First-principles data

Calculations on tetragonal V<sub>2</sub>ZnO<sub>4</sub> (biaxially strained by +3% in the (100) plane) with DFT (PBEsol) yield a unit-cell parameter c of 8.646 Å, a density ρ of 5.182 g/cm3, a mean nearest-neighbour distance of 1.978 Å, a shortest V nearest-neighbour distance of 2.002 Å, a maximum first-shell V–neighbour separation r<sub>max</sub> of 2.051 Å and a strain component in the direction normal to (100) of -2.683 %. Experiment gives unstrained V2ZnO4 (I41/amd) a = 5.953, c = 8.374 Å (1.8 K, neutron powder diffraction). Experiment gives unstrained V2ZnO4 (spinel, Fd-3m) a density of 5.17 g/cm³ (X-ray density).